Calculated properties

Compound	Symmetry	System	lab value	Method	Remark	Result
TaNbO5	#6	biaxial ε∥ = +2.4%, (001) plane	-	GW (G0W0 from PBE)	-	calculated minimum direct band gap 3.087 eV
Fe5Pb	#164	lattice parameters set to Fe5Ge values	-	PBEsol+DMFT	-	maximum long-time d-shell magnetic moment in the paramagnetic phase 2.229 μ_B; maximum equal-time d-shell moment 2.537 μ_B
ordered Ti0.5Zr0.5N	#12	[010] axis strained by +1.6%, remaining dimensions unchanged	-	r2SCAN	-	calculated electronic band gap 0.0 eV
NpTeO5	-	2D sheet	-	PBEsol	-	mean NN distance 1.863 Å; distance between the outermost atomic planes 3.534 Å; unit-cell parameter a 3.968 Å; b lattice parameter 10.93 Å; mean bond length between the Te site and its 3 nearest neighbours 1.947 Å
rhombohedral Bi2Se3	-	-0.5% [11-20] uniaxial strain	unstrained Bi2Se3 (R-3m): volume 28.38 Å³/atom (diffraction)	r2SCAN+D3(BJ)	-	average volume per atom 29 Å^3/atom
PbZn2O3	#71	-	-	optB88-vdW	-	conduction-band effective mass 1.00 m₀
Cu3N	#221	-	band gap 1.75 eV	mBJ	-	calculated electronic band gap 0.3 eV
NbRuCoPt	#47	biaxial ε∥ = -1.5%, (001) plane	-	PBEsol	-	N(E) within ~0.2 eV of EF 0.637 states/eV per atom; average electron speed at the Fermi level 4.221 10⁵ m/s; elastic strain energy 10.23 meV atom⁻¹; average in-plane stress (tensile positive) -8.066 GPa
Ta5WRu4	P4/mmm	-	-	MS1	-	calculated electronic band gap 0.0 eV
C3H12GaN	#160	-	volume 9.78 Å³/atom (150 K, diffraction)	HSE06+D3(BJ)	-	average volume per atom 9 Å^3/atom
Sb2TeSeS	#12	-	-	HSE06+D3(BJ)	-	calculated minimum direct band gap 0.247 eV
PtNi5Si6	#25	-	-	PET-OMat-S (machine-learned potential)	doubtful	bulk modulus K 172 GPa
TbPtAs	#216	-	-	BEEF-vdW	-	lowest Γ-point phonon frequency excluding acoustic modes (imaginary reported as negative) 98.22 cm-1
Co4Cu3	#139	-	-	r2SCAN	-	N(E) within ~0.2 eV of EF 0.620 states/eV per atom; degree of spin polarisation around EF -57.88 %; highest spin moment of any atom 1.802 μ_B
PbSO3	#11	-	-	HSE06@PBE	-	calculated electronic band gap 4.4 eV
Au7Cu	#69	-	-	HSE06	-	average volume per atom 17 Å^3/atom
Ru2CoPt4Cu	#123	-	-	r2SCAN-L	doubtful: it includes the strain energy of another functional's geometry	E_f 0.1 eV/atom
V2PdAuS4	#149	-	-	PET-MAD-S 1.6 (machine-learned potential)	-	average volume per atom 16 Å^3/atom
TiTa2CoAl8	Pmm2	-	-	r2SCAN	-	unit-cell parameter a 3.908 Å; b lattice parameter 3.925 Å; cell length c 11.79 Å; mass density 6.288 g/cm^3; mean NN distance 2.644 Å
NbMoSe4	#160	-	-	BEEF-vdW	-	calculated electronic band gap 0.0 eV
CSe2	#136	0.5 GPa	-	r2SCAN+D3(BJ)	-	lowest Γ-point phonon frequency excluding acoustic modes (imaginary reported as negative) 38.02 cm-1
BiTe	#225	biaxial ε∥ = +0.75%, (001) plane	-	OFR2	-	N(E) within ~0.2 eV of EF 0.801 states/eV per atom; average electron speed at the Fermi level 11.56 10⁵ m/s; elastic strain energy 1.634 meV atom⁻¹; average in-plane stress (tensile positive) 1.011 GPa
ordered AlTe0.5Se0.5	-	2D sheet	-	evGW0@r2SCAN	-	calculated minimum direct band gap 3.874 eV
GaAlPAs	#25	biaxial ε∥ = +2.25%, (100) plane	-	PBEsol	doubtful	static relative permittivity 13
PdInF6	#14	-	-	r2SCAN	-	mass density 5.012 g/cm^3; mean NN distance 2.024 Å; unit-cell parameter a 7.520 Å; b lattice parameter 5.188 Å; cell length c 5.739 Å; conventional unit-cell parameter β 97.21 deg
In2BiSb	P21/m	+1.5% biaxial strain in the (100) plane	-	MS-PBEl	-	calculated electronic band gap 0.0 eV
TaSTe	#216	-	-	PET-OMat-S (machine-learned potential)	-	E_f -0.7 eV/atom
Ga4BAs2Sb3	#44	-	-	r2SCAN-L	-	directional harmonic mean hole mass ⟨1/mh*⟩⁻¹ 0.080 m₀
VPtSSe3	P3m1	-	-	LDA	-	E_f -0.6 eV/atom
AuSn2Te3	#71	-	-	HSE06	doubtful: it includes the strain energy of another functional's geometry	E_f -0.1 eV/atom
Mg2CdCo4O7	#160	-	-	PBEsol	-	N(E) within ~0.4 eV of EF 0.671 states/eV per atom; degree of spin polarisation around EF -54.45 %; highest spin moment of any atom 2.465 μ_B
Nb4V2Mo3	#164	biaxial ε∥ = -2%, (0001) plane	-	OFR2	-	N(E) within ~0.2 eV of EF 1.081 states/eV per atom